{"formula": "La3NpO6Cl3", "sg": "P63/m", "xc": "r2SCAN+U", "net spin moment [μB/atom]": 0.00}
{"formula": "PtTe2", "sg": "R-3m", "xc": "r2SCAN+rVV10", "volume per atom [Å^3/atom]": 27.1, "experimental value": "PtTe2 (P-3m1): volume = 24.43 Å³/atom (diffraction)"}
{"formula": "Cs6AgCl5", "sg": "C2/m", "xc": "r2SCAN+rVV10", "energy above the convex hull [meV/atom]": 80, "E_coh per atom [eV atom⁻¹]": 3.07, "theoretical density [g/cm^3]": 3.49}
{"formula": "PtCu2Ga2", "sg": "#12", "xc": "DFT (r2SCAN)", "volume-normalized absorption cross section of a small nanosphere in water (400–700 nm) [μm²/μm³]": 16, "volume-normalized absorption cross section of a small nanosphere in water (700–1350 nm) [μm²/μm³]": 4.5}
{"formula": "SnW2O8", "sg": "#13", "xc": "DFT (r2SCAN)", "single-crystal elastic constant C46 [GPa]": -0.8}
{"formula": "Na3ScBr6", "sg": "#163", "xc": "r2SCAN+rVV10", "Bader partial charge averaged over Na sites [e]": 0.88, "Bader partial charge averaged over Sc sites [e]": 1.94, "Bader partial charge averaged over Br sites [e]": -0.76}
{"formula": "Cs3EuF7", "sg": "#8", "xc": "DFT (r2SCAN)", "cesium 5p occupation number per atom": 5.9, "occupied Cs 5p band center relative to the valence band maximum [eV]": -4.82, "europium 5d occupation number per atom": 1.1, "occupied Eu 5d band center relative to the valence band maximum [eV]": -2.01, "europium 4f occupation number per atom": 5.9, "occupied Eu 4f band center relative to the valence band maximum [eV]": -1.62}
{"formula": "BaTh2S5", "sg": "#14", "xc": "r2SCAN+rVV10", "calculated Eg^dir (with SOC) [eV]": 2.03}
{"formula": "Ca2GeO4", "sg": "#70", "xc": "DFT (r2SCAN)", "linear pressure coefficient of Eg [meV/GPa]": 39.4, "calculated dE_g/d ln V [eV]": -3.95, "calculated direct band gap deformation potential ∂Eg,dir/∂ln V [eV]": -3.72, "bulk modulus (K) [GPa]": 100}
{"formula": "La3Mn2N6", "sg": "#139", "xc": "DFT (r2SCAN)", "ε2 at 3 eV excluding the intraband (Drude) term": 6.2, "ε2 at 5 eV excluding the intraband (Drude) term": 7.9}
{"formula": "CaMn3P2", "sg": "C2/m", "xc": "DFT (r2SCAN)", "Bader partial charge averaged over Ca sites [e]": 1.43, "Bader partial charge averaged over Mn sites [e]": 0.53, "Bader partial charge averaged over P sites [e]": -1.51}
{"formula": "CrNb3Se6", "sg": "#1", "xc": "DFT (r2SCAN)", "single-crystal elastic constant C44 [GPa]": 53.2, "single-crystal elastic constant C55 [GPa]": 41.6, "single-crystal elastic constant C66 [GPa]": 48.5, "single-crystal elastic constant C14 [GPa]": -2.3, "single-crystal elastic constant C15 [GPa]": 3.7, "single-crystal elastic constant C16 [GPa]": -1.8}